Calculated properties

PBEsol predicts that ScRuNiAl (F-43m) (remark: without LO-TO splitting) has a top optical phonon of 309 cm⁻¹. r2SCAN gives Zn4HfSn3O12 (P-1) (remark: doubtful: the cell and its end members may not have kept one structure) an energy of mixing from ZnHfO3 and ZnSnO3 in the Pnma structure of 0.061 meV/atom. rVV10 predicts that silicon monotelluride (Cmc2_1) has a volume of 29.3 Å³ per atom. TPSS predicts that VSe (P63/mmc) (-2.4% biaxial strain in the (0001) plane) (remark: not the ground state) has a density of states within about 0.2 eV of the Fermi level of 0.698 states/eV per atom, a mean Fermi velocity of 2.483 10⁵ m/s, a spin polarisation near the Fermi level of 44.14 % and a largest spin moment on one atom of 2.358 μB. LDA (VWN) predicts that L12 PtPd3 (Pm-3m) has a computed band gap of 0.00 eV. HSE06 gives Hf2ZrTaN4 (P3m1) a density of states within about 0.2 eV of the Fermi level of 0.294 states/eV per atom. PBEsol+D3 predicts that CsSnH2Br (Cm) has an energy of formation of -0.72 eV per atom. PET-OMAD-S (machine-learned potential) gives CdPbSe2 (C2/m) a shear modulus (Hill average) of 23.56 GPa, a Young's modulus (Hill average) of 62.03 GPa, a highest zone-centre vibration of the computed cell of 154.1 cm⁻¹, an energy of mixing from PbSe and CdSe in the Fm-3m structure of 8.7 meV/atom, a Poisson's ratio (Hill average) of 0.317 and a longitudinal speed of sound in a polycrystal of 3.345 km/s. HSE06 gives LaInGa (P3m1) a computed band gap of 0.00 eV. PBEsol+DMFT predicts that Pt3Rh (Pm-3m) (under 2 GPa pressure) has a largest lasting moment of a d shell in the paramagnet of 0.239 μB, a largest instantaneous moment of a d shell of 1.294 μB and a mass enhancement of the quasiparticles of 1.098. r2SCAN gives ordered Ge0.2Si0.8C (I-4m2) (remark: doubtful) a mean electron mass of 0.29 electron masses. optB88-vdW predicts that Ta4N3 (I4/mmm) has a volume of 12.0 Å³ per atom. r2SCAN predicts that ZrVAg (P4/nmm) has an energy of formation of 0.00 eV per atom. Experimentally, MgZn2O3 (alloy, P63mc) has a band gap of 3.99 eV (film, optical transmission). PBEsol+U predicts that MgZn2O3 (I-4m2) has a computed band gap of 1.98 eV. When unstrained SiC (cubic, F-43m) is measured, the smallest direct gap is 6.0 eV (300 K). DD-r2SCANH predicts that 8H-silicon carbide (uniaxial strain ∥ [0001]: +3%, transverse dimensions constant) has a computed smallest direct gap of 4.139 eV. In experiments on unstrained B (phase not stated), the thermal conductivity is 27.1 W/(m K) (298 K) and the thermal conductivity is 28.6 W/(m K) (polycrystal, 293 K). In experiments on unstrained B (β-rhombohedral, R-3m), the thermal conductivity is 27.4 W/(m K) (298 K). PBEsol gives alpha-boron (uniaxially strained by +0.75% along [11-20]) a lowest optical phonon at the zone centre (negative if imaginary) of 488.5 cm⁻¹, a mean lattice thermal conductivity at 300 K of 113.4 W/(m K), a lattice thermal conductivity across the c axis at 300 K of 88.90 W/(m K), a lattice thermal conductivity along the c axis at 300 K of 162.5 W/(m K) and a mean lattice thermal conductivity at 300 K with a single isotope of each element of 132.0 W/(m K).